First-principles data

Formula & Space group & Case & Method & Remark & Result & experimental value \\
\hline
hexagonal lanthanum tribromide & P63/m, #176 & - & r²SCAN & - & cell volume per atom 31.8 Å³/atom & volume 30.98 Å³/atom (diffraction) \\
AuIn8Y2 & P4/mmm, #123 & neutral C_i defect, 33-atom supercell & HSE & - & density of states N(E) averaged over approximately E_F ± 0.4 eV 0.350 states/eV per atom & - \\
AsO6SbSr & P312, #149 & (11-20)-oriented surface, 5.1 Å slab & HSE & - & calculated minimum direct energy gap 4.562 eV & - \\
CInTiV & P-3m1, #164 & neutral Vac_V defect, 32-atom supercell, elemental reference states & HSE & doubtful: it includes the strain energy of another functional's geometry & formation energy E_f 2.79 eV & - \\